Q: What does DFT-PBE give for ScInGa2O6 (R3)?
A: The εs is 18.

Task: estimate the DFT-PBE result for NaLiClBr (R3m).
Answer: εs 12

Task: estimate the DFT-PBEsol result for ordered Sn0.5Si0.5C (P-4m2) (+1% biaxial strain in the (100) plane).
Answer: εs 13

Q: What does DFT-PBE give for ScAlN2 (P4/mmm) (at 6 GPa) (remark: doubtful)?
A: The εs is 66.

Task: estimate the DFT-PBE result for anhydrous magnesium chloride (P4_2/mnm).
Answer: εs 9

Measurements on LaLuO3 (perovskite, Pnma) at ambient pressure find a static permittivity of 22 (single crystal).
Q: What does DFT-PBE give for lanthanum lutetium oxide (P3m1) (at 4 GPa)?
A: The εs is 21.

Experiment gives GaP (zincblende, F-43m) a static permittivity of 11.1 (300 K).
Task: estimate the DFT-PBE result for wurtzite GaP (P63mc) (remark: doubtful).
Answer: εs 12

Measurements on unstrained Li3VO4 (Pmn21) find a static permittivity of 6.65 (powder, microwave dielectric measurement).
Q: What does DFT-PBEsol give for Li3VO4 (Pmn21) (+0.75% biaxial strain in the (001) plane)?
A: The εs is 7.

In experiments on unstrained B (β-B, R-3m), the static permittivity is 13 (at 0.5 MHz).
Q: What does DFT-PBEsol give for α-elemental boron (+3% uniaxial strain along [1-100], other dimensions held)?
A: The εs is 10.

Q: What does DFT-PBEsol give for delafossite CuRhO2 (+0.75% shear strain between [0001] and [1-100]) (remark: doubtful)?
A: The εs is 13.

Task: estimate the DFT-PBEsol result for GaLuO3 (R3c).
Answer: εs 16

Q: What does DFT (LDA) give for BaAuTeF (P4/nmm) (remark: doubtful)?
A: The εs is 24.

Task: estimate the DFT-PBEsol result for MgZnO2 (Pmn21) (at 10 GPa).
Answer: εs 7

In the lab, unstrained AlN (wurtzite, P63mc) shows a static permittivity of 9.14.
Q: What does DFT-PBEsol give for wurtzite aluminium nitride (P6_3mc) (-1.5% uniaxial strain along [11-20])?
A: The εs is 9.

Q: What does DFT-PBE give for YGa3N4 (Pm)?
A: The εs is 13.

Task: estimate the DFT-PBEsol result for wurtzite BeS (P63mc) (at 5 GPa).
Answer: εs 7

Q: What does DFT-PBE give for Na6Cl5Br (Cmmm) (-1.5% biaxial strain in the (010) plane)?
A: The εs is 6.

Q: What does DFT-PBEsol give for Y2ScInN4 (C2/m)?
A: The εs is 49.

In experiments on unstrained Li2WO4 (R-3), the static permittivity is 5.5 (ceramic, at microwave frequency, sintered at 640 C).
Q: What does DFT-PBEsol give for Li2WO4 (Fd-3m) (+2.4% biaxial strain in the (001) plane)?
A: The εs is 12.

Task: estimate the DFT-PBEsol result for ordered In0.5Sc0.5N (P3m1) (-2% uniaxial strain along [1-100]).
Answer: εs 13

In experiments on Lu2O3 (Ia-3), the static permittivity is 12.5 (polycrystal, 298 K).
Task: estimate the DFT-PBEsol result for Lu2O3 (P-3m1).
Answer: εs 19

In experiments on MgO (Fm-3m), the static permittivity is 9.8 (bulk).
Task: estimate the DFT-PBEsol result for MgO (F-43m).
Answer: εs 6

In the lab, unstrained SrSe (Fm-3m) shows a static permittivity of 8.5.
Q: What does DFT-PBEsol give for rock-salt strontium monoselenide (+2.4% uniaxial strain along [001], other dimensions held)?
A: The εs is 12.

Task: estimate the DFT-PBEsol result for Sr2TiSnO6 (I4/m).
Answer: εs 31